First-principles data

When InHg2AgS4 in No. 8 is calculated with HSE, the calculated minimum direct band gap is 0.69 eV, the calculated band-gap energy (incl. SOC) is 0.68 eV and the calculated SOC-corrected minimum direct gap is 0.68 eV. When CuAgF4 in No. 14 is calculated with r2SCAN+U, the calculated minimum direct band gap is 1.19 eV. We ran r²SCAN on MgSrCs2F6 in No. 123 and found that its calculated minimum direct band gap is 7.49 eV. When In7Te10 in No. 155 is calculated with HSE, the calculated minimum direct band gap is 1.73 eV, the calculated band-gap energy (incl. SOC) is 1.56 eV and the calculated SOC-corrected minimum direct gap is 1.56 eV. As measured, GeS (Pnma) has a smallest direct gap of 1.6 eV (single crystal, room-temperature absorption). As measured, GeS (phase not stated) has a band gap of 1.65 eV (indirect, bulk). We ran HSE on GeS in Pmma and found that its calculated minimum direct band gap is 0.80 eV, its calculated band-gap energy (incl. SOC) is 0.63 eV and its calculated SOC-corrected minimum direct gap is 0.80 eV. When Mn2Ca2O5 in No. 55 is calculated with HSE, the calculated minimum direct band gap is 3.48 eV. When Na3Ho3TeS8 in R-3m is calculated with r²SCAN (remark: 4f levels left out), the calculated minimum direct band gap is 2.28 eV, the calculated band-gap energy (incl. SOC) is 2.03 eV and the calculated SOC-corrected minimum direct gap is 2.22 eV. Experimentally, YInO3 (P63cm) has a band gap of 3.8 eV (powder, diffuse reflectance edge). When YInO3 in P63/mmc is calculated with HSE, the calculated minimum direct band gap is 3.96 eV and the calculated band-gap energy (incl. SOC) is 3.58 eV.